DFT results

Q: What does PBE0 give for LiHg2BSe4 (space group I-4) (-3% biaxial strain in the (001) plane) (remark: without LO-TO splitting)?
A: The highest Γ-point phonon frequency is 608 1/cm.

Q: What does DFT (PBEsol) give for C₂NiY (space group Amm2, #38)?
A: The formation energy is -0.4 eV atom⁻¹.

Task: estimate the r2SCANh result for BaCa₂P₂ (space group P3̄m1, #164) (ε_[112̄0] = +1.5%, uniaxial).
Answer: computed Eg (direct) 2.359 eV, energy difference ΔE with respect to the unstrained lattice 1.209 meV per atom and uniaxial tensile stress (negative in compression) 0.839 GPa

Q: What does DFT (PBEsol) give for MgS₃Sn₂ (space group I4/mmm, #139) (remark: doubtful: the gap is so narrow that the bands may be inverted)?
A: The electron effective mass m* is 0.11 m_0.

Experiment gives CsI3 (Pnma) a band gap of 1.79 eV (single crystal).
Task: estimate the HISS result for CsI3 (space group R-3m).
Answer: computed Eg (direct) 3.277 eV

Q: What does DFT (PBEsol) give for AgCu₅Ru₂ (space group P4/mmm, #123)?
A: The formation energy is 0.3 eV atom⁻¹.

Task: estimate the hybrid DFT (HSE06) result for CoITe (space group Pmmn, #59) (under an applied pressure of 1 GPa).
Answer: electronic density of states near the Fermi level (within about 0.2 eV) 0.203 states/eV per atom

Task: estimate the MACE-MPA-0 (machine-learned potential) result for spinel magnesium scandium selenide.
Answer: frequency of the lowest Γ-point optical mode (negative values denote imaginary frequencies) 60.01 1/cm

As measured, unstrained Mg2GeO4 (Fd-3m) has a volume of 10.01 Å³/atom (diffraction).
Q: What does hybrid DFT (HSE06) give for Mg2GeO4 (space group Fd-3m) (+1.5% uniaxial strain along [001])?
A: The mean atomic volume is 10 Å3/atom.

Q: What does DFT (PBEsol) give for Au7Cu (space group Fm-3m)?
A: The formation energy is 0.0 eV atom⁻¹.

Q: What does GLLB-SC give for ordered Hf₀.₅Zr₀.₅O₂ (space group Cmmm, #65) (under an applied pressure of 6 GPa)?
A: The computed VBM–CBM gap is 6.8 eV.

Q: What does DFT (r2SCAN) give for CdCuO₃Zn (space group P3̄m1, #164)?
A: The frequency of the lowest Γ-point optical mode (negative values denote imaginary frequencies) is -439.6 1/cm.

As measured, TiB (Pnma) has a volume of 10.67 Å³/atom (diffraction).
Task: estimate the DFT (r2SCAN) result for FeB-type titanium monoboride.
Answer: mean atomic volume 11 Å3/atom

Task: estimate the hybrid DFT (HSE06) result for FePdPt₂ (space group P4/mmm, #123) (remark: doubtful).
Answer: spin polarisation near the Fermi level -33.33 %

Task: estimate the DFT (PBEsol) result for KRhSe₂ (space group R3m, #160).
Answer: θD from the mean sound velocity 270.0 K

Task: estimate the DFT (r2SCAN) result for LiPbRhTi (space group F4̄3m, #216) (ε_[001] = +0.5%, uniaxial).
Answer: static dielectric constant 35